Simulation summary

Compound  Symmetry  Case  Theory  Remark  Result  observed
RbCdTlCl6  P312  -  DFT-LDA  doubtful: it relaxed to a cell whose proportions differ from the given one's by over 8%  elastic constant C13 13.84 GPa; elastic constant C33 11.57 GPa; elastic constant C44 8.03 GPa; Poisson's ratio (Hill average) 0.343; longitudinal speed of sound in a polycrystal 2.527 km/s; transverse speed of sound in a polycrystal 1.236 km/s  -
Cd₄SeTe₄Zn  Imm2  -  DFT (PBEsol)  doubtful  mean electronic relative permittivity 9.012; long-wavelength refractive index (mean over directions) 3.002  -
BeHg3S4  I-42m  -  DFT (r2SCAN)  -  lattice constant a 5.661 Å; lattice constant c 11.19 Å; density 6.845 g/cm³; mean distance to the nearest neighbour 2.290 Å  -
B₂Co₂La  I4/mmm  -  DFT (r2SCAN)  -  density of states within about 0.2 eV of the Fermi level 0.409 states/eV per atom; Drude plasma energy (mean over directions) 3.822 eV; Drude plasma energy (in the basal plane) 3.581 eV; Drude plasma energy (along c) 4.264 eV; resistivity times mean free path, ρλ (mean over directions) 14.71 10⁻¹⁶ Ω m²; resistivity times mean free path, ρλ (in the basal plane) 16.49 10⁻¹⁶ Ω m²  -
Zn2GaNO2  Cmc21  -  DFT (r2SCAN)  -  volume 11.7 Å³ per atom  -
Sn  Cmcm  -  DFT (PBEsol)  without LO-TO splitting  highest zone-center phonon frequency 201 cm⁻¹  Sn (β-Sn, I41/amd): highest zone-centre phonon = 126.6 cm⁻¹ (Γ5 mode, zero-pressure value of fit to pressure data, Raman spectroscopy)
CdSe₂Sn  P4/mmm  constrained to the PbSnSe₂ lattice  DFT (r2SCAN)  without LO-TO splitting  highest zone-center phonon frequency 93 cm⁻¹  -
RhTa₄  I4/m  -  DFT (r2SCAN)  without LO-TO splitting  highest zone-center phonon frequency 193 cm⁻¹  -
ordered CGe₀.₅Si₂.₅  P3m1  -  r2SCAN-L  -  formation energy 0.30 eV per atom  -
Hf3S5Te  P31m  -  vdW-DF-C09  -  volume 23.0 Å³ per atom  -
Br₆Li₂Th  P3̄1m  -  DD-RSH-CAM  -  calculated band gap 6.63 eV  -
RbAlO2  I-42d  -  N12  -  volume 15.2 Å³ per atom  RbAlO2 (Fd-3m): volume = 15.47 Å³/atom (diffraction)
Al₂As₃Ga  C222₁  -  GW (G0W0@PBE)  -  calculated smallest direct gap 1.821 eV  -
CaGaIrSi  R3m  constrained to the CaIrGaAl lattice  DFT (PBEsol)  -  resistivity times mean free path, ρλ (in the basal plane) 11.95 10⁻¹⁶ Ω m²; resistivity times mean free path, ρλ (along c) 18.03 10⁻¹⁶ Ω m²  -
FeGaSi  F-43m  -  PET-OMat-S (machine-learned potential)  -  formation energy -0.06 eV per atom  -
CaAl2S4  I422  -  DFT (PBEsol)  -  static dielectric constant 12.3  -